Li₂SrNb₂O₇ (No. 139)
functional: HSE06@PBE
calculated bandgap energy: 3.5 eV

RbLaAu₄O₈ (No. 82), -2.4% biaxial strain in the (001) plane
functional: PBEsol
remark: doubtful
hole effective mass mh* harmonically averaged over directions: 3.168 m_e

Al₂SeS (No. 187), +1.6% biaxial strain in the (0001) plane, other dimensions held
functional: PBE+D3(BJ)
wavenumber of the lowest-lying optical phonon at the Brillouin zone centre (negative if imaginary): 24.38 cm-1

LaLuAl2O6 (I-42m)
functional: r²SCAN0+D4
calculated Eg (direct): 6.466 eV

WGeSi (No. 65)
functional: PBEsol
mean density of states in a window of roughly ±0.2 eV centred on EF: 0.195 states/eV per atom

PbZrO3 (Pm-3m), at 5 GPa
functional: PET-MAD-S 1.6 (machine-learned potential)
remark: without LO-TO splitting
highest phonon wavenumber at q = 0 (without LO–TO splitting): 591 cm-1

SnIn₂ZrO₆ (No. 155)
functional: r²SCAN
remark: doubtful
me*: 0.91 m_e

8H-zinc sulphide
functional: PBE
calculated Eg (direct): 2.028 eV
measured: band gap 3.83 eV (8H)

delta3-molybdenum mononitride, -3% biaxial strain in the (0001) plane
functional: PET-MAD-S 1.6 (machine-learned potential)
ΔE vs. the undeformed cell: 26.44 meV atom⁻¹
half-trace of the in-plane stress tensor (compression negative): -15.37 GPa

BaPbZr₂O₆ (No. 25), +6.75% shear strain between [001] and [100]
functional: PBE
average nearest-neighbor distance: 2.171 Å
shortest Pb nearest-neighbour distance: 2.382 Å
maximum first-shell Pb–neighbour separation r_max: 2.768 Å

BiTe2 (C2/m)
functional: HSE06@PBE
calculated bandgap energy: 0.7 eV

Rh₂CuAl₂ (No. 156)
functional: MACE-MPA-0 (machine-learned potential)
K0: 143 GPa

GeSi₂N₄ (No. 11), -3% biaxial strain in the (001) plane
functional: PET-OMAD-S (machine-learned potential)
ΔE vs. the undeformed cell: 25.92 meV atom⁻¹
half-trace of the in-plane stress tensor (compression negative): -12.90 GPa

Ag₂TiWO₆ (No. 146), at 6 GPa
functional: MS2
calculated Eg (direct): 2.101 eV

SrHfC₃N₆ (No. 146), +0.75% shear strain between [0001] and [1-100]
functional: PBEsol
ΔE vs. the undeformed cell: 0.067 meV atom⁻¹
shear stress component: 0.171 GPa

MgCdSe₂ (No. 166), on the lattice of MgZnSe2
functional: vdW-DF-cx
c33: 153.2 GPa
c44: 63.99 GPa

manganese phosphorus trisulfide (No. 12), +2.4% biaxial strain in the (001) plane
functional: HSE06
calculated Eg (direct): 2.922 eV
largest local spin magnetic moment μ_spin: 4.469 μ_B
measured: unstrained MnPS3 (C2/m): band gap 3.0 eV, ordered moment 4.43 μB (for Mn, by neutron diffraction)

Cd₃Hg₂S₃Se₂ (No. 160)
functional: PBE
formation enthalpy: -0.5 eV atom⁻¹

ScMg₂Se₃F (No. 187), -1.5% biaxial strain in the (0001) plane
functional: PBEsol
lattice parameter a: 3.732 Å
c: 10.28 Å
theoretical density: 4.681 g/cm^3
average nearest-neighbor distance: 2.529 Å
shortest Sc nearest-neighbour distance: 2.154 Å
maximum first-shell Sc–neighbour separation r_max: 2.154 Å

InHF₂ (No. 123), -1.6% biaxial strain in the (001) plane
functional: PBE
me*: 0.30 m_e

Mg₂ZrTiO₆ (No. 99)
functional: SevenNet-0 (machine-learned potential)
wavenumber of the lowest-lying optical phonon at the Brillouin zone centre (negative if imaginary): -48.72 cm-1

Pb₂SeTe (No. 156)
functional: RPBE
atomic volume: 43 Å3/atom

TaVO₅ (No. 12)
functional: GLLB-SC
calculated Eg (direct): 3.079 eV

InAlAsSb (No. 25), on the lattice of InAlPSb
functional: SCAN
calculated Eg (direct): 0.561 eV

cubic zinc(II) selenide
functional: GW (G0W0 from PBE)
calculated Eg (direct): 2.110 eV
measured: band gap 2.7 eV (p-type)

Al₈Te₂Se₃S₃ (No. 156)
functional: r²SCAN+rVV10
hole effective mass mh* harmonically averaged over directions: 0.323 m_e

BaMgHfTiO₆ (No. 216)
functional: PBEsol
atomic volume: 13 Å3/atom

PdCd₃ (No. 221), +3% uniaxial strain along [001]
functional: PW91
atomic volume: 19 Å3/atom

GeSnS₃Se (No. 156)
functional: rVV10
formation enthalpy: -0.3 eV atom⁻¹

Al₂TeSe, nanosheet, +2% biaxial strain in its plane
functional: PBEsol
remark: doubtful
electron affinity χ: 3.8 eV

LiRuZn₂ (No. 225), on the lattice of ScRuZn2
functional: WC
calculated bandgap energy: 0.0 eV

Sn2WSiO8 (R3m), at 1 GPa
functional: HSEsol
calculated bandgap energy: 3.0 eV